Computed values

| compound | symmetry | method | result | experiment |
|---|---|---|---|---|
| CuCd2GaS4 | Cm, #8 | DFT-r2SCAN | volume 22.6 Å3/atom | - |
| TaSe | R-3m, #166 | DFT-PBEsol | electron-phonon resistivity at 300 K 91.4 μΩ cm | - |
| Lu3Os3Ga8Sb | Pm-3m, #221 | DFT-r2SCAN | density 11.43 g/cm³; energy relative to the most stable decomposition products 23 meV atom⁻¹; cohesive energy 4.72 eV/atom; DOS at the Fermi level 0.19 per eV per atom | - |
| LiFeP | P4/nmm, #129 | DFT-r2SCAN | formation enthalpy -0.54 eV/atom | - |
| TiNbB(101) surface | Cmcm, #63 | DFT-r2SCAN | surface formation energy 2.55 J/m2 | - |
| Cd2PI | I-42d, #122 | phonons at Γ and the response to a field (r2SCAN) | static permittivity entered in the AMSET transport calculation 12.0; effective energy of the polar optical phonons 13 meV | - |
| MgTa2N4 | Cmcm | DFT-r2SCAN | volume 11.1 Å3/atom | - |
| CaZnSi2O6 clinopyroxene | - | DFT-r2SCAN | net magnetic moment μ 0.00 μB/atom | - |
| LiMn6O12 | P1 | DFT-r2SCAN | modulus of rigidity 37 GPa; E 94 GPa | - |
| 6H-BaFeO3 | - | DFT-r2SCAN | net magnetic moment μ 0.67 μB/atom | BaFeO3 (cubic perovskite, Pm-3m): saturation moment per atom = 0.7 μB (powder, in a saturating field, magnetisation) |
| Cu2MgSiS4 | Pmn21 | DD-r2SCANH with spin-orbit coupling | offset of the lowest direct gap above the band gap computed with DD-r²SCANH 0.00 eV | - |
| Pd2Zn | I4/mmm, #139 | DFT-r2SCAN | λ_ep⟨(ħω)²⟩ 33.2 meV²; α²F-weighted log-average phonon energy from r2SCAN, including any correction for SOC 14.5 meV | - |